Tl2TeI6 [P2_1/c] | r2SCAN0 | formation energy -0.5 eV per atom
B2 IrSc | revPBE | formation energy -1.0 eV per atom; vs observed: formation enthalpy -179.4 kJ/mol (powder, direct synthesis calorimetry)
YIG (Y3Fe5O12) [Ia-3d], at the r2SCAN+U geometry | GGA-PBEsol (remark: on the structure from r²SCAN+U, of the electrons alone, at long wavelengths) | refractive index 3.16 | birefringence 0.000; vs observed: refractive index 2.22 (single crystal, at 1153 nm)
C15 LuFe2 [Fd-3m] | vdW-DF3-opt2 | magnetic moment 1.0 μB per atom; vs observed: saturation moment per atom 0.99 μB (4.2 K, saturation magnetization)